DFT results

When Hg4S3Se (P3m1) is calculated with r²SCAN (remark: doubtful), the modulus of rigidity (Hill average) is 13.61 GPa, the isotropic Young's modulus in the Voigt–Reuss–Hill (VRH) scheme is 37.76 GPa, the C11 is 74.67 GPa, the C12 is 50.91 GPa, the C13 is 41.06 GPa and the C33 is 86.91 GPa.
When Cd3Hg3Se2Te4 (P3m1) is calculated with GGA-PBEsol (remark: doubtful), the modulus of rigidity (Hill average) is 12.05 GPa, the isotropic Young's modulus in the Voigt–Reuss–Hill (VRH) scheme is 33.13 GPa, the C11 is 62.85 GPa, the C12 is 39.75 GPa, the C13 is 30.38 GPa and the C33 is 71.38 GPa.
When FePtNi6 (P4/mmm) is calculated with EAM (force field), the modulus of rigidity (Hill average) is 70.99 GPa, the isotropic Young's modulus in the Voigt–Reuss–Hill (VRH) scheme is 188.9 GPa, the C11 is 241.6 GPa, the C12 is 158.4 GPa, the C13 is 163.8 GPa and the C33 is 218.5 GPa.
We ran SevenNet-l3i5+D3(BJ) (machine-learned potential) on GaNO4 (I-4) and found that its modulus of rigidity (Hill average) is 19.25 GPa, its isotropic Young's modulus in the Voigt–Reuss–Hill (VRH) scheme is 51.32 GPa, its C11 is 85.15 GPa, its C12 is 19.04 GPa, its C13 is 47.14 GPa and its C33 is 64.65 GPa.
We ran PET-MAD-S 1.6+D3(BJ) (machine-learned potential) on gamma-Sn3N4 and found that its modulus of rigidity (Hill average) is 103.8 GPa, its isotropic Young's modulus in the Voigt–Reuss–Hill (VRH) scheme is 263.8 GPa, its C11 is 281.7 GPa, its C12 is 146.3 GPa, its C44 is 138.3 GPa and its Poisson's ratio (Voigt–Reuss–Hill average) is 0.270. When Sn3N4 (Fd-3m) is measured, the shear modulus is 64 GPa (γ, spinel, nanoindentation).
When HgBe2S3 (P6_3mc) is calculated with MACE-MPA-0 (machine-learned potential), the modulus of rigidity (Hill average) is 33.55 GPa, the isotropic Young's modulus in the Voigt–Reuss–Hill (VRH) scheme is 86.46 GPa, the C11 is 102.8 GPa, the C12 is 42.57 GPa, the C13 is 41.84 GPa and the C33 is 167.8 GPa.
When AlAs (Pa-3) is calculated with GFN1-xTB (tight binding), the modulus of rigidity (Hill average) is 35.55 GPa, the isotropic Young's modulus in the Voigt–Reuss–Hill (VRH) scheme is 90.64 GPa, the C11 is 115.5 GPa, the C12 is 42.86 GPa, the C44 is 35.05 GPa and the Poisson's ratio (Voigt–Reuss–Hill average) is 0.275. Measurements on AlAs (F-43m) find a shear modulus of 42.4 GPa and a Young's modulus of 116 GPa. Measurements on AlAs (zincblende, F-43m) find a Poisson's ratio of 0.3.
When BaLi2S2 (P-3m1) is calculated with GGA-PBEsol, the modulus of rigidity (Hill average) is 27.01 GPa, the isotropic Young's modulus in the Voigt–Reuss–Hill (VRH) scheme is 66.65 GPa, the C11 is 68.87 GPa, the C12 is 20.00 GPa and the C13 is 28.39 GPa.
We ran PET-OMat-S (machine-learned potential) on Hf2Nb3C2N3 (C2/m) and found that its modulus of rigidity (Hill average) is 136.9 GPa, its isotropic Young's modulus in the Voigt–Reuss–Hill (VRH) scheme is 349.3 GPa, its Poisson's ratio (Voigt–Reuss–Hill average) is 0.276, its polycrystalline longitudinal sound velocity is 6.634 km s⁻¹, its polycrystalline transverse sound velocity is 3.689 km s⁻¹ and its Debye temperature (elastic) is 540.5 K.
When α-quartz SiO2 (P3_121) is calculated with non-SCC DFTB (tight binding), the modulus of rigidity (Hill average) is 35.22 GPa, the isotropic Young's modulus in the Voigt–Reuss–Hill (VRH) scheme is 71.49 GPa, the C11 is 73.74 GPa, the C12 is 1.79 GPa, the C13 is 0.51 GPa and the C33 is 68.17 GPa. Experiment gives SiO2 (P3121) a shear modulus of 45 GPa (quartz), a Young's modulus of 95.6 GPa (single crystal, Hill average of measured single-crystal constants), a C11 of 86.8 GPa (α-quartz, single crystal, 293 K, ultrasonic), a C12 of 6.99 GPa (quartz, single crystal, constant electric field), a C13 of 11.91 GPa (quartz, single crystal, constant electric field) and a C33 of 106.1 GPa (quartz, single crystal).
We ran GGA-PBE on wurtzite CdS (P6_3mc) and found that its modulus of rigidity (Hill average) is 17.08 GPa, its isotropic Young's modulus in the Voigt–Reuss–Hill (VRH) scheme is 46.31 GPa, its C11 is 77.66 GPa, its C12 is 44.55 GPa and its C13 is 37.84 GPa. In experiments on CdS (P63mc), the shear modulus is 15 GPa (hexagonal, 293 K, polycrystal average from single-crystal data), the Young's modulus is 45 GPa, the C11 is 84.32 GPa (hexagonal, single crystal), the C12 is 50.4 GPa (greenockite, single crystal, 298 K, constant electric field) and the C13 is 47.3 GPa.
We ran GGA-PBE on Cd3SSeTe (P3m1) (same cell size and shape as Hg3SSeTe) and found that its modulus of rigidity (Hill average) is 14.61 GPa, its isotropic Young's modulus in the Voigt–Reuss–Hill (VRH) scheme is 38.79 GPa, its C11 is 59.87 GPa, its C12 is 27.54 GPa, its C13 is 23.68 GPa and its C33 is 67.16 GPa.
We ran PBE+D3(BJ) on Ba2AlNbO6 (Fm-3m) and found that its modulus of rigidity (Hill average) is 100.5 GPa, its isotropic Young's modulus in the Voigt–Reuss–Hill (VRH) scheme is 250.9 GPa, its Poisson's ratio (Voigt–Reuss–Hill average) is 0.248, its polycrystalline longitudinal sound velocity is 6.832 km s⁻¹ and its polycrystalline transverse sound velocity is 3.956 km s⁻¹.
When Ga3Al2P3As2 (R3m) is calculated with PET-OMAD-S+D3(BJ) (machine-learned potential), the modulus of rigidity (Hill average) is 40.63 GPa, the isotropic Young's modulus in the Voigt–Reuss–Hill (VRH) scheme is 104.1 GPa, the Poisson's ratio (Voigt–Reuss–Hill average) is 0.281, the Vickers hardness (empirical model) is 6.135 GPa, the polycrystalline longitudinal sound velocity is 5.724 km s⁻¹ and the polycrystalline transverse sound velocity is 3.160 km s⁻¹.
We ran MACE-MPA-0 (machine-learned potential) on InBiC3N6 (R3c) and found that its modulus of rigidity (Hill average) is 16.47 GPa, its isotropic Young's modulus in the Voigt–Reuss–Hill (VRH) scheme is 45.61 GPa, its C11 is 61.63 GPa, its C12 is 47.88 GPa, its C13 is 58.31 GPa and its C33 is 240.2 GPa.
When MgZnO2 (R3m) is calculated with GGA-PBE, the modulus of rigidity (Hill average) is 43.18 GPa, the isotropic Young's modulus in the Voigt–Reuss–Hill (VRH) scheme is 115.4 GPa, the C11 is 189.5 GPa, the C12 is 84.02 GPa and the C13 is 73.91 GPa.
We ran SevenNet-0 (machine-learned potential) on LaYCr2O6 (P4/mmm) (remark: not the ground state) and found that its modulus of rigidity (Hill average) is 69.90 GPa, its isotropic Young's modulus in the Voigt–Reuss–Hill (VRH) scheme is 186.7 GPa, its C11 is 322.2 GPa, its C12 is 124.2 GPa, its C13 is 119.4 GPa and its C33 is 330.4 GPa.
When TaAs (I4_1md) is calculated with GGA-PBE, the modulus of rigidity (Hill average) is 92.90 GPa, the isotropic Young's modulus in the Voigt–Reuss–Hill (VRH) scheme is 237.7 GPa, the C11 is 293.6 GPa, the C12 is 153.6 GPa, the C13 is 123.8 GPa and the C33 is 240.3 GPa.
When ZrSSe (P-3m1) is calculated with PBE+D3(BJ) (remark: doubtful: differences from other cells or methods may come from unequal k-meshes, smearings or other settings), the modulus of rigidity (Hill average) is 25.66 GPa, the isotropic Young's modulus in the Voigt–Reuss–Hill (VRH) scheme is 62.35 GPa, the C11 is 113.9 GPa, the C12 is 20.66 GPa, the C13 is 10.71 GPa and the C33 is 47.59 GPa.
When V3AlC2 (P6_3/mmc) is calculated with PET-OMat-S (machine-learned potential), the modulus of rigidity (Hill average) is 144.7 GPa, the isotropic Young's modulus in the Voigt–Reuss–Hill (VRH) scheme is 344.8 GPa, the C11 is 358.8 GPa, the C12 is 73.95 GPa, the C13 is 112.9 GPa and the C33 is 364.6 GPa.
We ran PET-MAD-S 1.6 (machine-learned potential) on Zn3CdS3Se (Amm2) and found that its modulus of rigidity (Hill average) is 26.34 GPa, its isotropic Young's modulus in the Voigt–Reuss–Hill (VRH) scheme is 69.73 GPa, its Poisson's ratio (Voigt–Reuss–Hill average) is 0.324, its polycrystalline longitudinal sound velocity is 4.678 km s⁻¹, its polycrystalline transverse sound velocity is 2.388 km s⁻¹ and its Debye temperature (elastic) is 285.4 K.
When CuZnO2 (P3m1) is calculated with MACE-MPA-0 (machine-learned potential), the modulus of rigidity (Hill average) is 23.14 GPa, the isotropic Young's modulus in the Voigt–Reuss–Hill (VRH) scheme is 65.41 GPa, the C11 is 164.2 GPa, the C12 is 123.3 GPa, the C13 is 96.86 GPa and the C33 is 173.3 GPa.
We ran EAM (force field) on Fe8Co5Ni3 (P2/m) (remark: doubtful: it relaxed to a cell whose proportions differ from the given one's by over 8%) and found that its modulus of rigidity (Hill average) is 57.85 GPa, its isotropic Young's modulus in the Voigt–Reuss–Hill (VRH) scheme is 155.3 GPa, its Poisson's ratio (Voigt–Reuss–Hill average) is 0.343, its polycrystalline longitudinal sound velocity is 5.387 km s⁻¹, its polycrystalline transverse sound velocity is 2.635 km s⁻¹ and its Debye temperature (elastic) is 391.2 K.
When LaCrO2S (P4/mmm) is calculated with PET-OMat-S (machine-learned potential) (remark: not the ground state), the modulus of rigidity (Hill average) is 68.31 GPa, the isotropic Young's modulus in the Voigt–Reuss–Hill (VRH) scheme is 174.2 GPa, the C11 is 265.7 GPa, the C12 is 131.4 GPa, the C13 is 27.34 GPa and the C33 is 269.4 GPa.
When GaAlAsSb (R3m) is calculated with DFT-LDA, the modulus of rigidity (Hill average) is 35.82 GPa, the isotropic Young's modulus in the Voigt–Reuss–Hill (VRH) scheme is 90.03 GPa, the C11 is 112.6 GPa, the C12 is 37.44 GPa, the C13 is 32.03 GPa and the C33 is 127.7 GPa.
We ran EAM (force field) on CoPtNi6 (P4/mmm) and found that its modulus of rigidity (Hill average) is 74.82 GPa, its isotropic Young's modulus in the Voigt–Reuss–Hill (VRH) scheme is 198.9 GPa, its C11 is 252.8 GPa, its C12 is 168.0 GPa, its C13 is 166.8 GPa and its C33 is 242.5 GPa.
When Ni5Hg4Ga (P4/m) is calculated with PET-OMat-S (machine-learned potential), the modulus of rigidity (Hill average) is 26.16 GPa, the isotropic Young's modulus in the Voigt–Reuss–Hill (VRH) scheme is 73.07 GPa, the C11 is 158.5 GPa, the C12 is 84.00 GPa, the C13 is 106.8 GPa and the C33 is 147.6 GPa.
We ran PET-OMat-S (machine-learned potential) on IrCo2NiAl4 (P4/mmm) and found that its modulus of rigidity (Hill average) is 95.09 GPa, its isotropic Young's modulus in the Voigt–Reuss–Hill (VRH) scheme is 242.5 GPa, its C11 is 263.1 GPa, its C12 is 142.1 GPa, its C13 is 135.6 GPa and its C33 is 264.7 GPa.
We ran GGA-PBE on Mg7Ta (Fm-3m) and found that its modulus of rigidity (Hill average) is 29.66 GPa, its isotropic Young's modulus in the Voigt–Reuss–Hill (VRH) scheme is 74.90 GPa, its C11 is 71.61 GPa, its C12 is 43.04 GPa and its C44 is 48.16 GPa.
When Cd6S3Se2Te (P31m) is calculated with Stillinger-Weber (force field), the modulus of rigidity (Hill average) is 33.02 GPa, the isotropic Young's modulus in the Voigt–Reuss–Hill (VRH) scheme is 82.57 GPa, the C11 is 101.0 GPa, the C12 is 34.42 GPa, the C13 is 29.98 GPa and the C33 is 105.4 GPa.
We ran SevenNet-l3i5 (machine-learned potential) on SrCaCu2S4 (P4/mmm) and found that its modulus of rigidity (Hill average) is 22.40 GPa, its isotropic Young's modulus in the Voigt–Reuss–Hill (VRH) scheme is 60.07 GPa, its C11 is 110.3 GPa, its C12 is 61.61 GPa, its C13 is 32.44 GPa and its C33 is 98.50 GPa.
When TlCl (Fm-3m) is calculated with PET-MAD-S 1.6 (machine-learned potential), the modulus of rigidity (Hill average) is 5.72 GPa, the isotropic Young's modulus in the Voigt–Reuss–Hill (VRH) scheme is 15.72 GPa, the C11 is 45.28 GPa, the C12 is 8.58 GPa and the C44 is 1.90 GPa. As measured, TlCl (Pm-3m) has a shear modulus of 9.3 GPa and a Young's modulus of 24 GPa.